{"formula": "Li5NbO5", "sg": "C2/m", "xc": "SevenNet-0 (machine-learned potential)", "formation energy from the elements [eV atom⁻¹]": -2.25}
{"formula": "ordered Sn0.5Ge0.5", "sg": "#186", "xc": "MS2", "calculated energy band gap [eV]": 0.00}
{"formula": "MgNiZn", "sg": "#74", "case": "external pressure of 12 GPa", "xc": "GGA-PBE", "mean density of states in a window of roughly ±0.2 eV centred on EF [states/eV per atom]": 0.409}
{"formula": "GeSc2Se2Te2", "sg": "#119", "case": "+2% biaxial strain parallel to (001), zero out-of-plane strain", "xc": "GGA-PBE", "remark": "doubtful", "orientationally averaged effective hole mass (harmonic average) [m_e]": 0.324}
{"formula": "ordered Cd0.5Zn0.5O", "sg": "#156", "xc": "GGA-PBE", "mean atomic volume [Å³/atom]": 14.5}
{"formula": "LaGdV2O6", "sg": "#123", "xc": "HSEsol", "remark": "not the ground state", "calculated energy band gap [eV]": 0.00}
{"formula": "rock salt strontium selenide", "case": "ε = +2.4% along [001], all other strain components zero", "xc": "SevenNet-0 (machine-learned potential)", "strain energy [meV/atom]": 4.262, "axial stress under uniaxial loading (tensile positive) [GPa]": 1.676}
{"formula": "HfPt2Se6", "sg": "#164", "xc": "PBE+D3(BJ)", "lowest zone-centre optic mode frequency (negative when imaginary) [cm⁻¹]": 26.46}
{"formula": "In6PAs5", "sg": "#156", "xc": "B3LYP", "calculated energy band gap [eV]": 0.75}
{"formula": "CoFePtNi", "sg": "#47", "xc": "r2SCAN+rVV10", "magnetic moment [Bohr magnetons per atom]": 1.50, "measured": "Fe0.25Co0.25Ni0.25Pt0.25 (alloy, Fm-3m): saturation moment per atom = 1.464 μB (magnetization isotherm at 50 K)"}
{"formula": "Mo2N", "sg": "R-3m", "case": "+0.75% uniaxial strain along [0001]", "xc": "GGA-PBEsol", "mean density of states in a window of roughly ±0.2 eV centred on EF [states/eV per atom]": 0.562, "average band velocity magnitude at EF [10⁵ m/s]": 4.112, "strain energy [meV/atom]": 0.682, "axial stress under uniaxial loading (tensile positive) [GPa]": 2.793}
{"formula": "CdVAsO6", "sg": "#2", "xc": "PET-MAD-S 1.6 (machine-learned potential)", "bulk elastic modulus [GPa]": 53}